Simulation summary

With rigid-ion Morse (force field), we obtain for MgO [R-3m] a volume per atom of 9.6 A^3/atom. As measured, MgO (Fm-3m) has a volume of 9.35 Å³/atom (300 K, diffraction). Calculations on Ca2CuSbO4 [P4/mmm] with PBE yield a volume per atom of 14.0 A^3/atom. With PET-MAD-S 1.6+D3(BJ) (machine-learned potential), we obtain for Li2SrHfGe2 [P-62m] (-1.2% uniaxial strain along [11-20]) a volume per atom of 19.7 A^3/atom. Calculations on Pd2Ni3 [R-3m] with EAM (force field) yield a volume per atom of 12.8 A^3/atom. Calculations on TiSnS4 [Imma] (+1% uniaxial strain along [010]) with SevenNet-l3i5 (machine-learned potential) yield a volume per atom of 22.7 A^3/atom. Calculations on Li2NiMn3O8 [R-3m] with PET-OMat-S (machine-learned potential) (remark: not the ground state) yield a volume per atom of 10.2 A^3/atom. Calculations on ordered Si0.5Ge2.5P4 [Pm] with PET-MAD-S 1.6 (machine-learned potential) yield a volume per atom of 22.9 A^3/atom. With PBE, we obtain for LaFe3Sn2 [P6/mmm] a volume per atom of 19.5 A^3/atom. With TPSS, we obtain for PtPdGeSi [P21/m] a volume per atom of 15.7 A^3/atom. With LAK, we obtain for AlB2-type TaB2 [P6/mmm] (+1.5% biaxial strain in the (0001) plane) a volume per atom of 9.5 A^3/atom. Experiment gives unstrained TaB2 (P6/mmm) a volume of 8.98 Å³/atom (diffraction). With PBEsol, we obtain for NiMn [Amm2] (at 5 GPa) a volume per atom of 10.5 A^3/atom. As measured, NiMn (P4/mmm) at ambient pressure has a volume of 11.89 Å³/atom (diffraction). With PBE, we obtain for Hg2ZnSTe2 [P3m1] a volume per atom of 31.1 A^3/atom.